We ran HSE on K2Zn2PdO4 (P42/m) and found that its calculated band gap is 1.38 eV. When tetragonal AgInSe2 is calculated with HSE, the calculated band gap is 0.93 eV. When AgInSe2 (I-42d) is measured, the band gap is 1.2 eV (powder, optical band gap). When monoclinic Ag4HgGe2S7 (Cc) is calculated with HSE, the calculated band gap is 1.66 eV. When monoclinic Al2O3 (Pm) is calculated with HSE, the calculated band gap is 4.72 eV. Experimentally, Al2O3 (phase not stated) has a band gap of 8.9 eV. When triclinic Sc4Hf3O12 (P-1) is calculated with r²SCAN, the calculated band gap is 4.27 eV. When cubic TaMnFeSi (F-43m) is calculated with HSE, the calculated band gap is 1.28 eV. When rhombohedral Na2BiInTe4 (R-3m) is calculated with r2SCAN+rVV10, the calculated band gap is 0.57 eV. When orthorhombic Au2SiS3 (Cmce) is calculated with HSE, the calculated band gap is 2.83 eV. When cubic ZrSe2 (Fd-3m) is calculated with r2SCAN+rVV10, the calculated band gap is 0.24 eV. As measured, ZrSe2 (P-3m1) has a band gap of 1.18 eV. When tetragonal ordered Sn0.25Ge0.25Si0.5 (I-42d) is calculated with DD-r2SCANH with spin-orbit coupling, the calculated band gap is 0.94 eV. When orthorhombic LuF3 (Pnma) is calculated with r²SCAN, the calculated band gap is 8.25 eV. When monoclinic RbYP4O12 (P21/c) is calculated with HSE, the calculated band gap is 7.58 eV. We ran G0W0 with spin-orbit coupling on rhombohedral BaSrSb2O6 (R3) and found that its calculated band gap is 2.13 eV. We ran HSE on Ga10SbP9 (Cm) and found that its calculated band gap is 1.34 eV. We ran HSE on rhombohedral Sr3SnTe4 (R3m) and found that its calculated band gap is 1.18 eV. When triclinic Ag12Hg6SnGe6S23 (P1) is calculated with r2SCANh, the calculated band gap is 1.52 eV.